| Formula | Symmetry | Case | Functional | Remark | Top optical phonon [cm⁻¹] | measured |
|---|---|---|---|---|---|---|
| calcium difluoride | No. 26 | - | PBEsol | without LO-TO splitting | 406 | CaF2 (fluorite, Fm-3m): highest zone-centre phonon = 323 cm⁻¹ (single crystal, 300 K, Raman spectroscopy) |
| WMo | No. 65 | biaxially strained by +2% in the (010) plane | PBE | without LO-TO splitting | 229 | - |
| Pb₂NbRuO₆ | No. 123 | - | SevenNet-l3i5 (machine-learned potential) | without LO-TO splitting | 693 | - |
| Y2ScInN4 | I4/mmm | +1% biaxial strain in the (110) plane | PBE | without LO-TO splitting | 478 | - |
| NaAgSe | No. 129 | +1.5% equibiaxial strain in (001), other strain components zero | LDA | without LO-TO splitting | 171 | - |
| γ′-AlPt₃ | - | - | r2SCAN | without LO-TO splitting | 214 | - |
| HfNbC₂ | No. 123 | biaxially strained by +1.5% in the (001) plane | PET-OMat-S (machine-learned potential) | without LO-TO splitting | 609 | - |
| SnGeS4 | Cmmm | - | MACE-MPA-0 (machine-learned potential) | without LO-TO splitting | 318 | - |
| CaMg₂Bi₂ | No. 164 | biaxially strained by +0.5% in the (0001) plane | PET-OMAD-S (machine-learned potential) | without LO-TO splitting | 229 | - |
| InGaSe₂ | No. 187 | - | PBE+D3(BJ) | without LO-TO splitting | 290 | - |
| cubic Laves phase TiCo₂ | - | - | PBEsol | without LO-TO splitting | 393 | - |
| CaRuO₂Se | No. 123 | - | SevenNet-l3i5 (machine-learned potential) | without LO-TO splitting | 522 | - |
| GaAl₇P₈ | No. 6 | ε_[010] = -1%, uniaxial | PBEsol | without LO-TO splitting | 437 | - |
| Cd₂SSe | No. 156 | ε_[0001] = +0.75%, uniaxial | PBE | without LO-TO splitting | 246 | - |
| KNbH₃ | No. 221 | biaxially strained by +2% in the (111) plane | r2SCAN | without LO-TO splitting | 1262 | - |
| La₂MgGe₃Si₃ | No. 38 | - | SevenNet-0 (machine-learned potential) | doubtful: it relaxed to a cell whose proportions differ from the given one's by over 8%; without LO-TO splitting | 336 | - |
| Cu3TeS3Cl | R3m | -2.4% biaxial strain in the (10-10) plane | PBE | without LO-TO splitting | 339 | unstrained Cu3TeS3Cl (R3m): highest zone-centre phonon = 359 cm⁻¹ (powder, Raman) |
| wurtzite beryllium monoxide | - | - | PBE+D3 | without LO-TO splitting | 872 | highest zone-centre phonon = 1097 cm⁻¹ (bromellite, Raman) |
| wurtzite aluminium arsenide | - | fixed GaAs cell | PBE | without LO-TO splitting | 343 | unstrained AlAs (zinc blende, F-43m): highest zone-centre phonon = 363 cm⁻¹ (Raman) |
| NiAgSe2S2 | P2/m | - | PET-OMat-S (machine-learned potential) | without LO-TO splitting | 437 | - |
| AlBNSb | No. 187 | - | PBE+D3(BJ) | doubtful; without LO-TO splitting | 930 | - |
| MgCdGa4O8 | F-43m | -2% biaxial strain in the (001) plane | PBE | without LO-TO splitting | 720 | - |
| Hf₃Ti₃NiAl₂ | No. 38 | - | MACE-MPA-0 (machine-learned potential) | without LO-TO splitting | 280 | - |
| Pd₂Au₃In₂Si₃ | No. 10 | - | PET-OMat-S (machine-learned potential) | without LO-TO splitting | 354 | - |
| CsCl-type GdAg | Pm-3m | - | PET-OMat-S (machine-learned potential) | without LO-TO splitting | 98 | - |
| LiH2OCl | Cmcm | -0.75% biaxial strain in the (100) plane | r2SCAN | without LO-TO splitting | 3515 | - |
| hexagonal diamond Si | P63/mmc | -0.5% biaxial strain in the (10-10) plane | LDA | without LO-TO splitting | 519 | unstrained Si (4-layer polytype, P63/mmc): highest zone-centre phonon = 516 cm⁻¹ (powder, Raman at room temperature) |
| copper(I) gallium oxide | No. 187 | - | MACE-MPA-0 (machine-learned potential) | without LO-TO splitting | 413 | CuGaO2 (rhombohedral delafossite, R-3m): highest zone-centre phonon = 729 cm⁻¹ (Raman spectroscopy) |
| Cu₂InAlO₄ | No. 164 | - | PBE | without LO-TO splitting | 719 | - |
| V2WTi | Fm-3m | - | PBEsol | without LO-TO splitting | 263 | - |
| CdHgTe₂ | No. 156 | biaxially strained by +1% in the (0001) plane | Stillinger-Weber (force field) | without LO-TO splitting | 196 | - |
| Li2CdGeSe4 | I-42m | - | PBE | without LO-TO splitting | 341 | - |